1. orthorhombic CuTiO<sub>2</sub> (space group Pmm2): r2SCAN+U calculated density 5.03 g cm⁻³, energy above the convex hull of competing phases 183 meV atom⁻¹, total DOS at the Fermi energy 0.11 per eV per atom
2. CuSc2O4 (space group P21/c): r²SCAN maximum atomic magnetic moment μ<sub>max</sub> 0.64 μB
3. orthorhombic TaPtAs (space group Pnma): GGA-PBEsol ΔE<sub>f</sub> -0.29 eV/atom
4. Li2C2 (space group Immm): HSE calculated electronic band gap 4.73 eV
5. Sr<sub>2</sub>ErRuO<sub>6</sub> double perovskite: r²SCAN atomic volume 13.5 A^3/atom; vs experiment: volume 13.54 Å³/atom (diffraction)
6. D88 V<sub>5</sub>Si<sub>3</sub>, ISPIN = 1: r²SCAN atomic volume 13.0 A^3/atom; vs experiment: V5Si3 (I4/mcm): volume 13.21 Å³/atom (diffraction)
7. Zn3PtO5 (space group Pmn21): r²SCAN atomic volume 11.3 A^3/atom
8. monoclinic Hf(CO<sub>3</sub>)<sub>2</sub> (space group P2<sub>1</sub>/c): r2SCAN+rVV10 calculated density 4.61 g cm⁻³, energy above the convex hull of competing phases 15 meV atom⁻¹, E<sub>coh</sub> per atom 6.55 eV/atom